ZrGeSi4N8 in Pm by PBE0@PBE → calculated E$_g$ 4.62 eV
InAl2N3 in Cmc21, -2% biaxial strain in the (001) plane by r²SCAN → CBM effective mass 0.28 m0
monoclinic La$_2$Ta$_2$O$_9$ in C2/m by r2SCAN+rVV10 → calculated E$_g$ 0.00 eV
tetragonal GaBP$_2$ in P-4m2, constrained to the AlBP$_2$ lattice by PET-OMAD-S (machine-learned potential) → frequency of the lowest Γ-point optical mode (negative values denote imaginary frequencies) 162.5 cm⁻¹
orthorhombic AgSe in Cccm by LDA → E$_{form}$ 0.03 eV per atom
monoclinic CuZn$_4$ in C2/m, +2% strain applied along the [100] axis by GGA-PBE → near-Fermi-level density of states (DOS, window half-width ≈ 0.2 eV) 0.185 states/eV per atom, axial stress under uniaxial loading (tensile positive) 2.606 GPa
Pb3ZrTi2O9 in Cmm2 by MACE-MPA-0 (machine-learned potential) (remark: without LO-TO splitting) → top zone-centre optical mode 765 cm⁻¹
monoclinic Pd$_3$Ni$_5$ in Pm, biaxially strained by +2.4% in the (001) plane by AM05 → near-Fermi-level density of states (DOS, window half-width ≈ 0.2 eV) 1.994 states/eV per atom, spin polarisation in the vicinity of the Fermi level -80.84 %, highest spin magnetic moment among all atomic sites 0.766 μ_B
LiGa3 in Pm-3m by WC → near-Fermi-level density of states (DOS, window half-width ≈ 0.2 eV) 0.354 states/eV per atom
cubic CsO4Cl in F-43m by PET-OMat-S (machine-learned potential) → atomic volume 22.1 Å3/atom; vs observed: volume 21.01 Å³/atom (diffraction)
tetragonal Sr$_3$Zr$_2$O$_7$ in I4/mmm by r²SCAN → atomic volume 15.0 Å3/atom
trigonal Cd$_2$HgZnS$_4$ in P3m1, -3% strain applied along the [11-20] axis by Stillinger-Weber (force field) → energy relative to the unstrained structure 6.738 meV/atom, axial stress under uniaxial loading (tensile positive) -3.000 GPa
rhombohedral YAlO$_3$ in R-3c, uniaxially strained by +1.5% along [0001], zero transverse strain by GGA-PBEsol (remark: without LO-TO splitting) → top zone-centre optical mode 748 cm⁻¹
Ba3HfZr2O9 in Cmmm by GGA-PBEsol (remark: doubtful) → harmonic mean of the directional hole effective masses 1.160 m0
B1 AgCl by r²SCAN → length of lattice vector a 5.541 Å, ρ$_{calc}$ 5.594 g/cm^3, mean nearest-neighbor separation 2.771 Å, d$_{min}$(Ag–first shell) 2.771 Å, longest Ag–X distance (X = first-shell neighbor) 2.771 Å; vs observed: a = 5.54 Å, density 5.55 g/cm³ (chlorargyrite)
monoclinic HfZr$_4$N$_5$ in C2/m by SevenNet-l3i5 (machine-learned potential) (remark: without LO-TO splitting) → top zone-centre optical mode 485 cm⁻¹